DFT-PBEsol predicts that TiCoO₃ [#148] has a spin magnetic moment μS on the cobalt atom of 2.38 μ_B. As measured, it has an ordered moment of 3.08 μB (for Co, at 1.5 K, by neutron diffraction, on a powder).
MS2 gives C40 CrSi₂ [#180] a volume per atom of 11.6 Å^3/atom. Experimentally, it has a volume of 12.02 Å³/atom (diffraction).
BEEF-vdW gives wittichenite (Cu₃BiS₃) (remark: without LO-TO splitting) a highest phonon wavenumber at q = 0 (without LO–TO splitting) of 317 cm⁻¹. As measured, Cu3BiS3 (P212121) has a highest zone-centre phonon of 331 cm⁻¹ (film, Raman).
B3LYP predicts that NaYTe4O10 [P42/nbc] has an E_form of -1.62 eV per atom.
DFT-PBEsol predicts that CrOCl [#59] (remark: in its own antiferromagnetic order) has a total magnetic moment per atom of 0.00 μ_B/atom.
B3LYP gives o-Fe₇C₃ [#62] (remark: it relaxed far from the starting structure; perhaps far from converged in the k-mesh) a C33 of 242 GPa, a C44 of 69.5 GPa and a C66 of 60.3 GPa.
MS2 predicts that CsCl-type AlNi has an E_form of -0.62 eV per atom. In experiments on AlNi (Pm-3m), the formation enthalpy is -133 kJ/mol, or -0.687 eV per atom (give or take 0.018, at room temperature, by solution calorimetry).
BLYP gives diopside (MgCaSi₂O₆) [#15] a unit cell dimension a of 9.981 Å, a lattice parameter b of 9.101 Å, a c lattice constant of 5.382 Å and a β of 106.97 °. In the lab, it shows a = 9.747, b = 8.932, c = 5.249 Å (powder XRD, on the paper's own axes).
r2SCAN+D4 gives CsCl-type RuZr an E_form of -0.71 eV per atom. In the lab, it shows a formation enthalpy of -150 kJ/mol (calorimetry).
revPBE+D3 gives PbO [P4/nmm] a computed Eg of 1.23 eV. When it is measured, the band gap is 1.9 eV (litharge (α, tetragonal)).
r2SCANh gives HfAu3 [Pmmn] an E_form of -0.51 eV per atom.
DFT-HSE06 gives Heusler InHfPd₂ a total magnetic moment per atom of 0.00 μ_B/atom.
LAK predicts that ZrLa₂S₅ [#62] has a unit cell dimension a of 11.872 Å, a lattice parameter b of 8.243 Å and a c lattice constant of 7.574 Å. Experiment gives ZrLa2S5 (Pnma) a = 11.478, b = 8.201, c = 7.38 Å (100 K, diffraction, on the paper's own axes).
PBE+D3 predicts that AlB2-type MnB₂ has a unit cell dimension a of 2.979 Å and a c lattice constant of 2.905 Å. As measured, it has a = 3.009, c = 3.037 Å (hexagonal).
r2SCANh predicts that PtSe₂ [#164] has an E_form of -0.49 eV per atom.
PBE0 gives AlTa₄C₃ MAX phase a C33 of 386 GPa, a C44 of 194 GPa and a C66 of 149 GPa.
PBE+U gives FeBiBa₂S₅ [#62] a volume per atom of 27.6 Å^3/atom. Experimentally, it has a volume of 26.52 Å³/atom (293 K, diffraction).
optB88-vdW, under hydrostatic pressure predicts that stibnite-type Bi₂S₃ has an incompressibility of 33 GPa. In the lab, Bi2S3 (Pnma) shows a bulk modulus of 36.6 GPa.
DFT-PBE predicts that delta-AlO₂H [#31] has a unit cell dimension a of 2.863 Å, a lattice parameter b of 4.267 Å and a c lattice constant of 4.772 Å. Experiment gives it a = 2.83 Å (single crystal, 295 K, single-crystal X-ray diffraction, on the paper's own axes).
DFT-HSE06 predicts that La₃Si₂ [#127] has a total magnetic moment per atom of 0.16 μ_B/atom.
HSE06+D3 gives oldhamite (CaS) a high-frequency dielectric constant ε∞ of 4.54.
LAK gives cotunnite-type SnCl₂ [#62] a unit cell dimension a of 8.102 Å, a lattice parameter b of 4.435 Å and a c lattice constant of 9.473 Å. In the lab, SnCl2 (Pnma) shows a = 7.793, b = 4.43, c = 9.207 Å (diffraction, on the paper's own axes).
vdW-DF-cx gives rhombohedral BiI₃ an E_form of -0.44 eV per atom. Measurements on it find a formation enthalpy of -150 kJ/mol (298 K).
PBE+D3 predicts that sursassite Mn₂Al₃Si₃O₁₄H₃ (remark: D3 may have made this false) has a volume per atom of 9.2 Å^3/atom. Experimentally, it has a volume of 9.33 Å³/atom (diffraction).